First-principles data

LaCo2Ge2 in I4/mmm, in the LaAu2Ge2 lattice by WC → net spin moment 0.3 Bohr magnetons per atom
GeO2 in Pbca, on the lattice of TiO2 by r2SCAN → εs 19 [experimental value: unstrained GeO2 (P42/mnm): static permittivity = 14.5 (single crystal, in the basal plane, infrared reflectance)]
TaMn4Rh in F-43m by PBEsol → wavenumber of the lowest-lying optical phonon at the Brillouin zone centre (negative if imaginary) 116.4 cm^-1
Ba6HfO8 in Fm-3m by HSEsol → theoretical Eg^dir 3.733 eV
SrCa2F6 in P-31m by LDA → heat of formation -4.1 eV per atom
Sc2IrCu in Fm-3m, +1.6% equibiaxial strain in (110) by MACE-MPA-0 (machine-learned potential) (remark: without LO-TO splitting) → top zone-centre optical mode 209 cm^-1
GeBiTe3 in R-3, +3% uniaxial deformation along [1-100] by PET-OMat-S+D3(BJ) (machine-learned potential) → cell volume per atom 32 Å^3/atom
Cu3Sc2InO6 in C2/m by r2SCAN → Voigt–Reuss–Hill shear modulus 41.76 GPa, Young's modulus (Voigt–Reuss–Hill average) 114.3 GPa, maximum zone-centre vibrational frequency of the computational cell 686.8 cm^-1, excess enthalpy over a mechanical mixture of R-3m CuInO2 and R-3m CuScO2 19.15 meV atom⁻¹, νH 0.369, longitudinal sound velocity vl (polycrystalline) 6.233 km/s